Ta4GaAlC2 in P-6m2; DFT-PBEsol (remark: without LO-TO splitting); highest zone-center phonon 684 cm⁻¹
Y2ScCu3 in P4/mmm; PET-OMAD-S (machine-learned potential) (remark: without LO-TO splitting); highest zone-center phonon 210 cm⁻¹
BiCs₂F₅O in I4mm, #107; DFT-r2SCAN (remark: without LO-TO splitting); highest zone-center phonon 685 cm⁻¹
SbSc₂Se in R3̄m, #166; DFT-PBEsol (remark: without LO-TO splitting); highest zone-center phonon 244 cm⁻¹
NbC in Cmcm; HSEsol (remark: without LO-TO splitting); highest zone-center phonon 618 cm⁻¹
HfGeSe4 in I41/a; DFT-PBEsol (remark: without LO-TO splitting); highest zone-center phonon 248 cm⁻¹
Mn₂NiPt₉ in P3̄m1, #164; DFT-r2SCAN (remark: without LO-TO splitting); highest zone-center phonon 213 cm⁻¹
AlN₂Ti₇ in Fm3̄m, #225; SevenNet-0 (machine-learned potential) (remark: without LO-TO splitting); highest zone-center phonon 448 cm⁻¹
SSe₃SnZn₃ in Pmm2, #25; PET-MAD-S 1.6 (machine-learned potential) (remark: without LO-TO splitting); highest zone-center phonon 285 cm⁻¹
CY₃ in Immm, #71; rev-vdW-DF2 (remark: without LO-TO splitting); highest zone-center phonon 361 cm⁻¹
Na2YInO4 in P2/m, on the lattice of Na2YBiO4; DFT-r2SCAN (remark: without LO-TO splitting); highest zone-center phonon 481 cm⁻¹
Au₃BiSb₂Sn₆ in C2/m, #12; PET-OMat-S (machine-learned potential) (remark: without LO-TO splitting); highest zone-center phonon 119 cm⁻¹
AlGaIn₂Se₆ in P1, #1; DFT-r2SCAN (remark: without LO-TO splitting); highest zone-center phonon 402 cm⁻¹
AuBO₂ in Fmmm, #69; HSE12s (remark: without LO-TO splitting); highest zone-center phonon 1257 cm⁻¹
Al₂Ga₂P₃Sb in R3m, #160, +4.5% shear deformation between [0001] and [11̄00]; GFN1-xTB (tight binding) (remark: without LO-TO splitting); highest zone-center phonon 452 cm⁻¹
CTe₂ in Pa3̄, #205, at p = 6 GPa; PBEsol+D3(BJ) (remark: without LO-TO splitting); highest zone-center phonon 968 cm⁻¹
orthorhombic Sb₂Se₃ in Pnma, #62, -2% (010) biaxial strain; HSE06+D3 (remark: without LO-TO splitting); highest zone-center phonon 239 cm⁻¹; vs experiment: unstrained Sb2Se3 (orthorhombic Pbnm, Pnma): highest zone-centre phonon = 213.3 cm⁻¹ (single crystal, Raman spectroscopy)
Al₄As₃P in I4̄2m, #121; GFN1-xTB (tight binding) (remark: without LO-TO splitting); highest zone-center phonon 396 cm⁻¹
BiIn₄P₂Sb in P3m1, #156; SOGGA (remark: without LO-TO splitting); highest zone-center phonon 309 cm⁻¹
S in Cmme, #67, at p = 4 GPa; HSE06+D3 (remark: without LO-TO splitting); highest zone-center phonon 787 cm⁻¹; vs experiment: S (Fddd) at ambient pressure: highest zone-centre phonon = 476.8 cm⁻¹ (vibrational spectroscopy below 20 K)
BiAuF6 in Fm-3m; DFT-PBEsol (remark: doubtful: a missing or small moment may come from starting with too little spin, or none; without LO-TO splitting); highest zone-center phonon 420 cm⁻¹
SnPb2CGe2 in I-4m2, +5.4% shear strain between [001] and [110]; MACE-MPA-0 (machine-learned potential) (remark: without LO-TO splitting); highest zone-center phonon 351 cm⁻¹
H₂SSeY₂ in P3̄m1, #164; DFT-PBEsol (remark: without LO-TO splitting); highest zone-center phonon 1175 cm⁻¹
In4P2AsSb in P3m1; vdW-DF2 (remark: without LO-TO splitting); highest zone-center phonon 270 cm⁻¹
Ge₅S₅SnTe in P3m1, #156; DFT-r2SCAN (remark: doubtful: it relaxed to a cell whose proportions differ from the given one's by over 8%; without LO-TO splitting); highest zone-center phonon 340 cm⁻¹
Cu₂GaInS₄ in I4̄, #82, +1.5% strain applied along the [110] axis; DFT-r2SCAN (remark: without LO-TO splitting); highest zone-center phonon 338 cm⁻¹
CuHgLiS₄Sn in I4̄, #82; MACE-MPA-0 (machine-learned potential) (remark: without LO-TO splitting); highest zone-center phonon 356 cm⁻¹
HfPtSe₆Sn in R3, #146; HSE06+D3(BJ) (remark: without LO-TO splitting); highest zone-center phonon 242 cm⁻¹
BCr in Pnma, #62; SevenNet-0 (machine-learned potential) (remark: without LO-TO splitting); highest zone-center phonon 602 cm⁻¹
GeSi8C in R3m, at 4 GPa; DFT-r2SCAN (remark: without LO-TO splitting); highest zone-center phonon 754 cm⁻¹
Al₂As₇Ga₄In in R3m, #160; PET-OMat-S (machine-learned potential) (remark: without LO-TO splitting); highest zone-center phonon 359 cm⁻¹
AsCuGa₂S₂ in I4̄m2, #119, +2% strain applied along the [100] axis; DFT-PBEsol (remark: without LO-TO splitting); highest zone-center phonon 338 cm⁻¹